How well do first-principles methods describe Pd5InP (P4/mmm)?

Lattice constant a: calculated: PBE 3.981 Å; r2SCAN 3.954 Å | expt.: 3.928 Å (tetragonal); 3.93 Å (powder, Rietveld refinement)
Lattice constant c: calculated: PBE 7.02 Å; r2SCAN 6.968 Å | expt.: 6.917 Å (tetragonal); 6.927 Å (powder, Rietveld refinement)